cubic BaPbO3 [Pm-3m, no. 221] was studied in DFT (r2SCAN), where its E_form equals -1.9 eV/atom. Within PET-MAD-S 1.6 (machine-learned potential), Zr2Si [Pnma, no. 62] is found to have an average volume per atom of 20 Å^3/atom. As measured, Zr2Si (I4/mcm) has a volume of 19.39 Å³/atom (diffraction).